Simulation summary

formula; symmetry; system; functional; remark; calculated band gap Eg [eV]; measured
fluorite-type PtSn2; Fm-3m; +1.5% biaxial strain in the (111) plane, other dimensions held; HISS+SOC; -; 0.00; -
Sc4SbTe3; P2/c; -; MS-B86bl; -; 0.00; -
Rb2AsSiH; P21/m; -; PBEsol; -; 0.40; -
W2Mo2NbCrC6; Cm; -1.2% biaxial strain in the (001) plane; HISS; -; 0.00; -
GaI2; Cm; -; r2SCAN+rVV10; -; 2.54; -
wurtz-stannite Cu2FeSiS4; -; spins 90° spiral; PBEsol; -; 0.00; -
HfZr3Mo2Si4; Amm2; -2% biaxial strain in the (001) plane; HSE12; -; 0.00; -
Ba3In2As2P2; Cm; -; evGW@r2SCAN; -; 0.78; -
InGaN2; P3m1; -; PBEsol; -; 0.21; In0.5Ga0.5N (alloy, wurtzite, P63mc): band gap 1.75 eV (film, 295 K, optical absorption)
BaSnF6; Fm-3m; +1.6% biaxial strain in the (111) plane, other dimensions held; B3LYP; -; 8.14; -
SnSi5; P-3m1; -; AM05; -; 0.00; -
Ti2V3Rh; R-3m; on the lattice of Hf2V3Rh; r2SCAN+D3(BJ)-ATM; -; 0.00; -
C5H10N2Se2; C2/c; -; PBEsol; -; 2.49; -
PbBi2S4; R-3m; -3% biaxial strain in the (0001) plane; evGW@r2SCAN; -; 1.39; -
HfTiP; P-62m; -; r2SCAN; -; 0.00; -
Au3Ni5; I-4m2; -; HSE06; -; 0.00; -
Co2Pt5Ge3Si5; R3m; -; GAM; -; 0.00; -
CdMg7S6Se2; P3m1; -; GLLB-SC; -; 4.29; -
Ba3ZnN2O; P4/mmm; -; HSE06; -; 1.33; -
VS2; R-3m; -; MS0; "not the ground state; doubtful"; 0.00; -
CaAc2O4; I4/mmm; -; PBEsol; -; 2.45; -
HgI; P6_3mc; at 0.5 GPa; M06-SX; -; 0.00; HgI (I4/mmm): band gap 2.37 eV (at 300 K, by optical absorption, on a single crystal)
SrBaSb; I4/mmm; -; HSE06; -; 0.00; -
Y2In2SeS5; Cm; -; LDA; -; 0.43; -